Within HISS, SrRh2SiGe (I4mm) is found to have a lowest zone-center optical phonon frequency (negative if imaginary) of 133.6 1/cm.
O1-NiO₂ (P3̄m1, No. 164) was studied in rVV10 (remark: doubtful: it relaxed to a cell whose proportions differ from the given one's by over 8%), where its effective mass of electrons equals 0.74 m_0.
WS₂ (P6̄m2, No. 187) (+1.5% biaxial strain in the (0001) plane, other dimensions held) was studied in CHGNet 0.3.0+D3(BJ) (machine-learned potential), where its energy relative to the unstrained structure equals 6.176 meV/atom and its mean in-plane stress σ∥ (positive = tensile) equals 3.430 GPa.
Within PET-OMat-S (machine-learned potential), Hf4ScGaN2 (P-6m2) (remark: without LO-TO splitting) is found to have a top zone-centre optical mode of 508 1/cm.
Within r²SCAN, Sn₂Mn₃ (Pnma, No. 62) (-2.25% biaxial strain in the (001) plane) is found to have a net magnetic moment μ of 1.8 μB/atom.
SnHfZrSe₆ (P3m1, No. 156) (on the lattice of ZrTiSnSe6) was studied in rev-vdW-DF2 (remark: doubtful: the gap is so narrow that the bands may be crossed or inverted), where its calculated energy gap equals 0.1 eV.
Ag₂Sr₂PSb (P6̄m2, No. 187) (+4.5% biaxial strain in the (10-10) plane) was studied in BEEF-vdW, where its calculated energy gap equals 0.0 eV.
Al₂CdO₄ (Imma, No. 74) (+4.5% biaxial strain in the (001) plane, other dimensions held) was studied in HSE06, where its calculated Eg (direct) equals 3.237 eV, its hole effective mass (harmonic mean over directions) equals 1.094 m_0, its energy relative to the unstrained structure equals 48.45 meV/atom and its mean in-plane stress σ∥ (positive = tensile) equals 14.68 GPa.
Au₂Cr (Pnma, No. 62) (at 6 GPa) was studied in GGA-PBEsol, where its net magnetic moment μ equals 0.0 μB/atom.
Experimentally, Bi2OS2 (P4/nmm) has an optical gap of 0.99 eV (from a Tauc plot that assumes a direct transition, at an unstated temperature, by diffuse reflectance, on a powder). Within HSE06+D3, Bi₂OS₂ (P4/nmm, No. 129) (-1.5% biaxial strain in the (001) plane) is found to have a calculated Eg (direct) of 1.324 eV, an energy relative to the unstrained structure of 6.564 meV/atom and a mean in-plane stress σ∥ (positive = tensile) of -3.107 GPa.
C₁₀H₆Tl₂F₄N₄ (C2/m, No. 12) (at 3 GPa) was studied in HSE06+D3(BJ), where its calculated energy gap equals 3.0 eV.
GaCu₂Ca (R3̄m, No. 166) was studied in HSE06, where its θD^el equals 306.9 K.